First-principles data

| Formula | Space group | Method | Remark | Formation energy from the elements [eV per atom] | expt. |
|---|---|---|---|---|---|
| In2Au2Sn | P3m1 | DFT-r2SCAN | - | -0.06 | - |
| monoclinic BaSrNi2Rh4In8 | No. 10 | PET-OMat-S (machine-learned potential) | - | -0.30 | - |
| In5Ga3As8 | Pmm2 | SevenNet-l3i5 (machine-learned potential) | - | -0.27 | - |
| orthorhombic FeCo7 | No. 47 | DFT-PBEsol | - | 0.03 | - |
| orthorhombic IrNi2Cu2 | No. 44 | DFT-r2SCAN | - | 0.09 | - |
| orthorhombic BaSr4Mg | No. 38 | DFT-PBEsol | - | 0.04 | - |
| tetragonal MgAu5Sn | No. 123 | DFT-HSE06 | - | -0.21 | - |
| cubic PdIn | No. 221 | MS2 | doubtful: it includes the strain energy of another functional's geometry | -0.58 | formation enthalpy -122.8 kJ/mol (powder, 320 K, liquid-tin solution calorimetry) |